First-principles data

wurtzite InSb, (0001) biaxial strain, ε = +2% / TPSS / cell volume per atom 37 A^3/atom; vs measured: unstrained InSb (F-43m): volume 33.85 Å³/atom (diffraction)
CuSn4 (space group Ccce, No. 68), (010) biaxial strain, ε = -1.5% / DFT (PBE) / unit cell dimension a 6.313 angstrom / unit-cell parameter b 12.15 angstrom / unit-cell parameter c 6.300 angstrom / theoretical density 7.402 g/cc / average nearest-neighbor distance ⟨d_NN⟩ 2.786 angstrom / shortest Sn–neighbor distance in the first coordination shell 2.786 angstrom